germanium monosulfide (P2_1/m) by rev-vdW-DF2 -> Voigt–Reuss–Hill shear modulus 23.03 GPa, Young's modulus (Voigt–Reuss–Hill average) 46.14 GPa
HfTeHI (R3m), [1-100], [0001] shear strain component = +4.5% by DD-PBE0 -> theoretical smallest direct gap 2.570 eV
Au7Ag2In2 (C2/m), +1% axial strain along [001] at fixed cross-section by r²SCAN -> average nearest-neighbour interatomic distance 2.783 angstrom, shortest Au nearest-neighbour distance 2.757 angstrom, longest Au bond length in the first coordination shell 3.352 angstrom
Sc4Fe2O (I4/mmm) by OFR2 -> near-Fermi-level density of states (DOS, window half-width ≈ 0.2 eV) 0.974 states/eV per atom, spin polarization near EF -27.22 %, largest local spin magnetic moment μ_spin 2.055 Bohr magnetons
indium monosulfide (Pnnm) by DFT-LDA (remark: doubtful: it relaxed to a cell whose proportions differ from the given one's by over 8%) -> theoretical Eg 0.67 eV; vs experimental value: band gap = 1.9 eV (orthorhombic)
indium monoselenide (I4/mmm), ε_biax = -3% in the (110) plane by GGA-PBEsol -> near-Fermi-level density of states (DOS, window half-width ≈ 0.2 eV) 0.139 states/eV per atom, E(ε) − E(0) 22.70 meV atom⁻¹, ⟨σ∥⟩ (tension positive) -5.424 GPa
Mo7Co6 (R-3m), [1-100] axis strained uniaxially by +3% by CHGNet 0.3.0 (machine-learned potential) -> E(ε) − E(0) 5.292 meV atom⁻¹, uniaxial stress (tension positive) 4.162 GPa
Cd4SSe2Te (P4/mmm) by GGA-PBEsol -> near-Fermi-level density of states (DOS, window half-width ≈ 0.2 eV) 0.209 states/eV per atom
ordered Sc3Sn0.5Ge0.5Se2 (C2/m), lattice fixed to that of Sc6SnGeS4 by HSE -> theoretical Eg 0.00 eV
TiNb3B4 (Pmm2) by PET-OMat-S (machine-learned potential) -> ΔHf -0.79 eV/atom
Hf4CuAl (P4/mmm) by revTPSS -> near-Fermi-level density of states (DOS, window half-width ≈ 0.2 eV) 0.761 states/eV per atom
GaTaO4 (Immm) by GGA-PBEsol -> speed of sound (longitudinal, polycrystalline) 6.490 km/s, polycrystalline shear wave velocity 3.395 km/s, elastic Debye temperature θD 509.9 K
HfTi2N3 (P2_1/m) by GGA-PBEsol -> lowest zone-center optical phonon frequency (negative if imaginary) 124.2 cm⁻¹
TiIrCu4 (F-43m), +2.4% biaxial strain in the (001) plane by GGA-PBEsol -> near-Fermi-level density of states (DOS, window half-width ≈ 0.2 eV) 0.801 states/eV per atom, E(ε) − E(0) 14.19 meV atom⁻¹, ⟨σ∥⟩ (tension positive) 7.386 GPa
NbIr2Al5 (I4/mmm), lattice fixed to that of NbNi2Al5 by HSE -> theoretical Eg 0.00 eV
ZrPtAl (P-62m), -1% uniaxial strain along [1-100] by r²SCAN -> theoretical Eg 0.00 eV
SnSi4Ge4C (Cm), ε_biax = +2.25% in the (100) plane by PET-OMat-S (machine-learned potential) -> E(ε) − E(0) 9.835 meV atom⁻¹, ⟨σ∥⟩ (tension positive) 3.351 GPa
Nb4W5Co (P4/mmm) by r²SCAN -> theoretical density 13.81 g/cm³, average nearest-neighbour interatomic distance 2.747 angstrom, a-axis lattice constant 3.213 angstrom, lattice parameter c 15.72 angstrom, average Co-site bond length (8 nearest neighbors) 2.664 angstrom
WSnO4 (Pnna), [010], [001] shear strain component = +2.4% by HSE (remark: doubtful: the differences between the cells may be largely numerical noise or rounding) -> theoretical smallest direct gap 2.207 eV; vs experimental value: unstrained WSnO4 (β, P213): optical gap = 2.91 eV (powder, microcubes)
Ti2ZnGa3 (Cmmm), -0.5% uniaxial strain along [100] by r²SCAN -> near-Fermi-level density of states (DOS, window half-width ≈ 0.2 eV) 0.401 states/eV per atom, E(ε) − E(0) 0.217 meV atom⁻¹, uniaxial stress (tension positive) -0.902 GPa
CsH (Pm-3m), +2% biaxial strain in the (111) plane by GGA-PBEsol -> a-axis lattice constant 3.763 angstrom, theoretical density 4.178 g/cm³, average nearest-neighbour interatomic distance 3.184 angstrom, shortest H nearest-neighbour distance 3.184 angstrom, longest H bond length in the first coordination shell 3.283 angstrom, strain component in the direction normal to (111) -1.429 %; vs experimental value: unstrained CsH (Pm-3m): a = 3.82 Å (powder, 100 K); unstrained CsH (rock salt, Fm-3m): density = 3.41 g/cm³ (X-ray density)
AuYO2 (R-3m) by GGA-PBEsol (remark: doubtful) -> directional harmonic mean hole mass ⟨1/mh*⟩⁻¹ 0.523 m_0
Hf3TaS2Te5Se (Pm) by r2SCAN+D3(BJ) -> shortest Ta nearest-neighbour distance 2.594 angstrom, longest Ta bond length in the first coordination shell 2.832 angstrom
Mn2Cu9Sb (P4/mmm), at 1.5 GPa by r²SCAN -> V/N 13.1 Å3/atom